Calculated properties

LaPO4 in I41/amd, N substituting for O, 1 in 24 by HSE06+D3(BJ) -> calculated width of the largest electronic gap close to E_F 3.675 eV, calculated highest occupied to lowest unoccupied eigenvalue gap 2.482 eV, net spin magnetisation per cell 1 Bohr magnetons, highest spin magnetic moment among all atomic sites 0.501 Bohr magnetons; vs measured: undoped LaPO4 (P21/c): band gap = 8.7 eV
BST50 (BaSrTi2O6) in I4mm, neutral titanium monovacancy (VTi), 30-atom supercell by GGA-PBEsol -> avg. 1NN radial relaxation around the defect (+ outward, − inward) 0.105 Å, greatest distance moved by any host atom 0.196 Å
CuZnAl4 in I422, (100) surface, 9.1 Å film by PET-OMAD-S (machine-learned potential) -> surface energy σ 1.14 J m-2
tantalum pentoxide (Ta2O5) in Cmmm, (010) face, t_film = 6.6 Å by GGA-PBE -> conduction band minimum below the vacuum level 3.66 eV; vs measured: Ta2O5 (phase not stated): electron affinity = 3.3 eV
GePdPtSi(100) surface in Pmn2_1, t_film = 3.6 Å by PET-MAD-S 1.6 (machine-learned potential) -> surface energy σ 1.02 J m-2
molybdenum mononitride (MoN) in P3m1, substitutional phosphorus on the nitrogen site (PN), 1 out of 18 by GGA-PBE -> cell length a 2.903 Å, lattice constant c 2.869 Å, average nearest-neighbor distance at the 6-coordinate dopant site 2.335 Å, volumetric strain based on volume per atom 2.710 %
MgS3Zn2(010) surface in Cc, t_film = 11.5 Å by GGA-PBEsol -> ionisation energy 5.92 eV
NaMnF4 in P21/c by GGA-PBE -> volume 13.7 A^3/atom; vs measured: volume = 12.81 Å³/atom (diffraction)
HfS2Se2Ti in P-3m1, substitutional bromine on the sulfur site (BrS), x_Br = 25% by PBE+D3(BJ) -> cell length a 3.567 Å, lattice constant c 11.81 Å, average nearest-neighbor distance at the 3-coordinate dopant site 2.666 Å, volumetric strain based on volume per atom 3.679 %
ordered Sn0.1Si0.4Ge0.5 in Cm, neutral germanium monovacancy (VGe) (site 4 of 5), 30-atom supercell by GGA-PBEsol -> avg. 1NN radial relaxation around the defect (+ outward, − inward) -0.600 Å, greatest distance moved by any host atom 1.947 Å
Mg2ZnO3 in Immm, (010) surface, 8.6 Å film by WC -> conduction band minimum below the vacuum level 2.44 eV
ordered Al0.5In0.5 in P4/mmm, substitutional lead on the indium site (PbIn), 1 out of 16 by r²SCAN (remark: doubtful: the k-mesh, or the interpolation on it, may be too coarse) -> cell length a 3.226 Å, lattice constant c 4.143 Å
ILaS4Sc2 in P4/mmm, neutral sulfur monovacancy (VS), 32-atom supercell, elemental reference states by GGA-PBE (remark: doubtful: it includes the strain energy of another functional's geometry) -> ΔE_f 2.90 eV
GeSiCSn in P3m1, (11-20) surface, 3.7 Å film by GGA-PBEsol -> mean nearest-neighbour distance 1.996 Å, separation of the film's two opposite outermost atomic planes 2.922 Å, smallest interatomic separation 1.776 Å
Sn3S2Se4 in C2/m by PBE+D3(BJ) -> cell length a 13.57 Å, lattice constant b 3.781 Å, lattice constant c 8.866 Å, crystal density 5.535 g/cm³, mean nearest-neighbour distance 2.647 Å, lattice angle β of the conventional cell 103.8 °
Mn2Se4Zn in Fd-3m by vdW-DF -> density of states within about 0.4 eV of the Fermi energy 0.490 states/eV per atom, spin polarization near the Fermi level 40.21 %, highest spin magnetic moment among all atomic sites 3.694 Bohr magnetons
As2GaIn2Sb(11-20) surface in P3m1, t_film = 4.3 Å by PW91 -> conduction band minimum below the vacuum level 3.52 eV
CrCo, (110) film, about 9 Å thick ({100} on the underlying cubic axes), with Mn for the outermost Cr by GGA-PBEsol (remark: doubtful) -> mean nearest-neighbour distance 2.418 Å, thickness between the outermost atoms 6.954 Å, minimum distance d_min from a substitution site to any atom in the rest of the slab 2.447 Å
ε-cobalt monosilicide(001) surface, t_film = 8.8 Å by WC -> calculated band gap E_g 0.00 eV
sodium zinc antimonide (NaZnSb) in P4/nmm, (100) face, t_film = 4.4 Å by GGA-PBEsol -> ionisation energy 3.33 eV
CoAg2Cu in Ama2, (100) surface, 4.3 Å film by SevenNet-l3i5 (machine-learned potential) -> surface energy σ 0.98 J m-2
rock salt europium monoxide(110) surface, t_film = 8.8 Å by GGA-PBEsol -> highest spin magnetic moment among all atomic sites 6.591 Bohr magnetons
GaBP2 in P3m1, (11-20) surface, 5.3 Å film by GGA-PBE -> mean nearest-neighbour distance 2.038 Å, separation of the film's two opposite outermost atomic planes 4.088 Å, smallest interatomic separation 1.901 Å
NiPd(10-10) surface in R-3m, t_film = 4.6 Å by GGA-PBEsol -> electron work function 5.04 eV